BaO₃ (space group Aea2) (at 7.5 GPa) was studied in PBEsol, where its lowest optical phonon at the zone centre (negative if imaginary) equals -43.86 cm⁻¹, its mean electronic relative permittivity equals 3.470 and its long-wavelength refractive index (mean over directions) equals 1.863. Sn₃Ge₈Pb (space group P3m1) was studied in r²SCAN, where its volume equals 27.3 Å³/atom. PbSiGe6 (space group I-4) (+3% biaxial strain in the (001) plane) was studied in LDA, where its density of states within about 0.2 eV of the Fermi level equals 0.027 states/eV per atom, its energy relative to the unstrained cell equals 15.03 meV/atom and its mean in-plane stress, positive in tension equals 3.262 GPa. Within MACE-MPA-0 (machine-learned potential), V₃CoIr₂ (space group C2/m) (remark: doubtful: the cell and its end members may not have kept one structure) is found to have an energy of mixing from VIr and VCo in the P4/mmm structure of -23.85 meV/atom. Within rVV10, ScV3O4Cl4 (space group Fmm2) is found to have a net magnetic moment of 0.50 μB/atom. Mg₂SiO₄ (dimagnesium silicate) (space group I4̄2d) (at 6 GPa) was studied in r²SCAN, where its lowest optical phonon at the zone centre (negative if imaginary) equals 163.2 cm⁻¹, its mean electronic relative permittivity equals 2.688, its long-wavelength refractive index (mean over directions) equals 1.640 and its birefringence (extraordinary less ordinary index) equals -0.019. As measured, Mg2SiO4 (forsterite) at ambient pressure has a refractive index of 1.65 (approximate mean index). As measured, Mg2SiO4 (forsterite, Pnma) at ambient pressure has a size of the birefringence of 0.035 (at 589 nm). Within optB88-vdW, Ca3AsIBr2 (space group P4/mmm) is found to have a volume of 30.9 Å³/atom. Within HSE06, BaMgAl₂Ga (space group F222) is found to have a calculated band gap of 0.00 eV. Within MVS, LiMgGaO₃ (space group Imm2) is found to have a mean electron effective mass of 0.37 m_e. Within PBEsol, Ti₃PtCo₂ (space group P4/mmm) (remark: without LO-TO splitting) is found to have a highest zone-center phonon frequency of 286 cm-1. Within PBEsol, YZn2Ge (space group P4/mmm) (+0.8% biaxial strain in the (001) plane) is found to have a volume of 18.3 Å³/atom. Within B3PW91, Al₂B₂AsP₃ (space group Pm) is found to have a calculated band gap of 1.84 eV. KAuC2 (space group P42/mmc) (+2.4% biaxial strain in the (001) plane) was studied in r²SCAN, where its lowest optical phonon at the zone centre (negative if imaginary) equals 24.89 cm⁻¹, its mean electronic relative permittivity equals 3.761, its long-wavelength refractive index (mean over directions) equals 1.939 and its birefringence (extraordinary less ordinary index) equals -0.285. Zr3MoAu2 (space group P4/mmm) was studied in HSE06 (remark: doubtful: it includes the strain energy of another functional's geometry), where its formation energy equals -0.37 eV/atom. rutile tin(IV) oxide (space group P4₂/mnm) (-3% biaxial strain in the (110) plane) was studied in rigid-ion Morse (force field), where its energy relative to the unstrained cell equals 37.91 meV/atom and its mean in-plane stress, positive in tension equals -18.01 GPa. PdNi₈ (space group I4/mmm) was studied in PET-OMat-S (machine-learned potential), where its elastic constant C44 equals 118.0 GPa, its Poisson's ratio (Hill average) equals 0.312, its longitudinal speed of sound in a polycrystal equals 5.756 km/s, its transverse speed of sound in a polycrystal equals 3.012 km/s and its elastic Debye temperature equals 446.6 K. Within r²SCAN, Mn₃ZnS₂Te₂ (space group Pm) is found to have a calculated band gap of 1.37 eV. ordered Mg₀.₇₅Zn₀.₂₅O (space group P3m1) was studied in PBEsol+D3(BJ), where its calculated band gap equals 2.10 eV. Within TASK, Pb₂TeCl₂ (space group P3̄m1) is found to have a calculated smallest direct gap of 2.563 eV. hcp gold (space group P6₃/mmc) (+1% uniaxial strain along [11-20], other dimensions held) was studied in LDA (remark: doubtful: the k-mesh, or the interpolation on it, may be too coarse), where its energy relative to the unstrained cell equals 1.254 meV/atom and its uniaxial stress, positive in tension equals 2.348 GPa. Within evGW0@r2SCAN, Sr₄GeTe₅ (space group I4/mmm) (on the lattice of Sr4SnTe5) is found to have a calculated band gap of 1.60 eV. Within r²SCAN, In₂B₂AsSb₃ (space group P4̄m2) is found to have a calculated band gap of 0.00 eV. TaIrNi (space group P63/mmc) was studied in r²SCAN, where its density of states within about 0.2 eV of the Fermi level equals 0.252 states/eV per atom, its Drude plasma energy (mean over directions) equals 2.977 eV, its Drude plasma energy (in the basal plane) equals 2.527 eV, its Drude plasma energy (along c) equals 3.717 eV, its resistivity times mean free path, ρλ (mean over directions) equals 26.94 10⁻¹⁶ Ω m² and its resistivity times mean free path, ρλ (in the basal plane) equals 38.52 10⁻¹⁶ Ω m². emplectite (CuBiS₂) was studied in r²SCAN, where its density equals 6.352 g/cm³, its mean distance to the nearest neighbour equals 2.367 Å, its lattice constant a equals 6.222 Å, its lattice constant b equals 3.912 Å, its lattice constant c equals 14.46 Å and its mean distance from the Bi site to its 3 nearest neighbours equals 2.639 Å. As measured, it has a density of 6.38 g/cm³ (emplectite, 298 K) and a = 6.134, b = 3.911, c = 14.548 Å (diffraction, on the paper's own axes). Within r²SCAN, Ta3Ag (space group Cmmm) is found to have a density of states within about 0.2 eV of the Fermi level of 0.786 states/eV per atom, a mean Fermi velocity of 4.073 10⁵ m/s, a Drude plasma energy (mean over directions) of 5.394 eV and a resistivity times mean free path, ρλ (mean over directions) of 9.408 10⁻¹⁶ Ω m². ordered W₀.₅Mo₀.₅Te₂ (space group R3m) was studied in rVV10 (remark: without LO-TO splitting), where its highest zone-center phonon frequency equals 271 cm-1. IrClBr3 (space group Cc) was studied in HSE06+D3(BJ), where its largest spin moment on one atom equals 0.507 μB. CaCdAl₄ (space group F4̄3m) was studied in PET-OMAD-S (machine-learned potential), where its formation energy equals -0.08 eV/atom. Within r2SCANh, Cs₂BaMnBr₆ (space group P3̄m1) (on the lattice of Cs2SrMnBr6) is found to have a largest spin moment on one atom of 4.556 μB. Within PBEsol, C49 titanium disilicide (space group Cmcm) (+2% biaxial strain in the (100) plane, other dimensions held) is found to have a density of states within about 0.2 eV of the Fermi level of 0.273 states/eV per atom, an energy relative to the unstrained cell of 10.90 meV/atom and a mean in-plane stress, positive in tension of 6.013 GPa. Within r²SCAN, HfTe (space group P6̄m2) is found to have a density of states within about 0.2 eV of the Fermi level of 0.112 states/eV per atom. Within PBEsol, Ge₂Si (space group P3m1) is found to have a calculated smallest direct gap of 0.683 eV.